Compound	Space group	Case	expt.	Method	Remark	Theoretical smallest direct gap [eV]
Al$_{2}$InN$_{5}$Sc$_{2}$	No. 71	pressure: 4.5 GPa	-	r2SCAN+rVV10	-	2.031
ScIn2Ga3N6	P31m	-	-	DFT-HSE06	-	2.608
CdS$_{5}$Zn$_{4}$	No. 119	fixed CdZn$_{4}$Se$_{5}$ cell	CdS5Zn4 (alloy, F-43m): band gap 3.25 eV (film, 190 nm, optical absorption)	DFT-HSE06	-	2.262
InScO3	R3c	-	-	DFT-r2SCAN	-	3.473
AlAs$_{2}$Ga$_{2}$Sb	No. 44	-	-	DFT-PBEsol	-	0.403
Mo$_{2}$STe$_{3}$	No. 44	+1% biaxial strain parallel to (010), zero out-of-plane strain	-	DFT-HSE06	-	0.866
CdMgTe$_{4}$Zn$_{2}$	No. 8	-	-	HSE06@PBE	-	2.064
CdAl2Se2Te2	C2	+3% biaxial strain in the (001) plane	-	DFT-PBEsol	-	1.387
MgO$_{4}$SnZn	No. 74	-	-	HSE06@PBE	-	3.339
GeSe$_{4}$Sn	-	two-dimensional (2D) nanosheet, biaxial in-plane strain ε = +1.6%	-	DFT (LDA)	-	0.386
vacancy-ordered double perovskite Rb2SnCl6	Fm-3m	-	optical gap 4.42 eV (powder, diffuse reflectance)	r2SCAN0	-	4.866
NbO$_{5}$Ta	No. 6	+2% biaxial strain parallel to (010), zero out-of-plane strain	-	DFT-PBEsol	-	2.532
WMoSeTe3	P3m1	-0.5% biaxial strain in the (0001) plane	-	GW (G0W0@PBEsol)	-	1.118
As$_{2}$Mg$_{4}$Te	No. 187	-	-	GW (G0W0@PBE)	-	1.628
GePtZr	No. 216	-	-	PW91	-	1.710
SnGeSeS3	P1	-1.5% uniaxial strain along [001]	-	r2SCANh	-	2.813
Ga2SeS	Pmn21	-	-	HSE06@PBE	-	2.563
rhombohedral GeTe	-	-	-	PBE0@PBE	-	1.194
Ba2TiZrO6	P4/mmm	on the lattice of Pb2TiZrO6	-	LDA+U	-	2.648
GeSi3O8	C2	on the lattice of SnSi3O8	-	DFT-PBEsol	doubtful	4.589
BrFPb	No. 129	-	-	GW (G0W0@PBE)	-	4.009
BaO$_{6}$SrZr$_{2}$	No. 225	-	-	HSE06@PBE	-	5.141
8H-CSi	-	initially P63mc	CSi (cubic, F-43m): smallest direct gap 6.0 eV (300 K)	HSE06@PBE	-	3.890
CdSn2O3	C2/m	+1.2% uniaxial strain along [010]	-	DFT-PBE	-	1.655